Crystal; Space group; Case; Functional; Remark; Cell volume per atom [Å3/atom]; experiment
CoCdH3 (cobalt cadmium hydride); Cmcm; at 4 GPa; rVV10; -; 8.5; -
As5 Ga4 In2 P1; Pm; +2.4% biaxial strain in the (001) plane; PET-MAD-S 1.6 (machine-learned potential); -; 25.1; -
As1 Ga3 Sb2; I-4m2; -1.5% biaxial strain in the (001) plane; PBEsol; -; 26.1; -
Na2ReCl6 (sodium rhenium chloride); Fm-3m; -; PET-OMat-S (machine-learned potential); -; 26.0; -
BaCaW2O8 (barium calcium tungsten oxide); I-4; -1.5% biaxial strain in the (001) plane; LDA; -; 13.9; -
Ga3 P1 Sb2; I4/mmm; -; PBE; -; 22.4; -
CuZnO2 (copper zinc oxide); P-4m2; -; r²SCAN; -; 11.5; -
Cs3Sb (cesium antimonide); P63/mmc; -; CHGNet 0.3.0 (machine-learned potential); -; 56.5; -
LaInN2 (lanthanum indium nitride); P4/mmm; -; PBEsol; -; 15.7; -
Ba2ZrTiO6 (barium zirconium titanium oxide); Fm-3m; -; PBE; -; 14.0; -
BaCaSb4; Pm; +1.6% biaxial strain in the (001) plane; PET-OMat-S (machine-learned potential); -; 33.6; -
TaNbN (tantalum niobium nitride); Cm; +0.8% biaxial strain in the (001) plane; MACE-MPA-0 (machine-learned potential); -; 13.8; -
Mo6InS8; R-3; -; GFN1-xTB (tight binding); -; 18.0; -
Hf1 S1 Se1; P-3m1; -; LDA; -; 22.0; -
Ba2FeSnO6 (barium iron tin oxide); P4/mmm; -1.5% uniaxial strain along [001]; PET-OMat-S (machine-learned potential); -; 13.9; -
As1 Li1 O2; P4mm; -; rev-vdW-DF2; -; 12.2; -
W3MoS8 (tungsten molybdenum sulfide); Imm2; -3% uniaxial strain along [100]; GFN1-xTB (tight binding); -; 16.8; -
NaFe2O3 (sodium iron oxide); P-3m1; -; PBE; not the ground state; 10.7; volume = 10.42 Å³/atom (diffraction)
InAl5P6 (indium aluminum phosphide); Cm; -; PBE; -; 21.7; -
W3ZrO8 (tungsten zirconium oxide); P2/m; -; PET-OMAD-S (machine-learned potential); -; 11.4; -
Al3Ga4As7 (aluminum gallium arsenide); R3m; -; LDA; -; 22.3; -
LiCrS2; C2/m; -1.6% biaxial strain in the (001) plane; MACE-MPA-0 (machine-learned potential); -; 15.6; unstrained LiCrS2 (P-3m1): volume = 15.57 Å³/atom (diffraction)
Ba6PbSnO2 (barium lead tin oxide); P4/mmm; -; SevenNet-0 (machine-learned potential); -; 34.0; -
Hf2 N5 Nb2 Si1; Immm; -; PBEsol; -; 10.4; -
2H-WS2; P63/mmc; -; rev-vdW-DF2; -; 17.9; volume = 17.68 Å³/atom (diffraction)
Hf2ZrTaO8 (hafnium zirconium tantalum oxide); Pmm2; +0.5% biaxial strain in the (001) plane; MACE-MPA-0 (machine-learned potential); -; 11.3; -
HfVSe4; Cmmm; -; PBEsol; -; 22.9; -
anti-Ruddlesden–Popper Ca4Bi2O; -; -; PBEsol; -; 25.9; -
Ge4 Si3 Sn1; P-4m2; -; MACE-MPA-0 (machine-learned potential); -; 23.3; -
Ba2PbSnO6 (barium lead tin oxide); P4/mmm; -3% biaxial strain in the (001) plane; PET-OMAD-S (machine-learned potential); -; 14.3; -
WC-type NbN; -; +1.5% biaxial strain in the (0001) plane; LDA; -; 10.8; unstrained NbN (P-6m2): volume = 10.44 Å³/atom (diffraction)
NbS2 (niobium sulfide); P-3m1; -; PBE+D3(BJ); -; 18.2; -